Compound, Space group, Theory, V/N [A^3/atom], lab value
Cu3Au-type Pt₃Zn, -, r2SCAN, 15, volume 14.75 Å³/atom (diffraction)
Gd2TeS2, Immm, r2SCAN+rVV10, 31, -
BaOs₂Si₂, #139, PBE, 21, -
CsSi₂(NH)(NH₂)N₂, #4, r2SCAN+rVV10, 12, -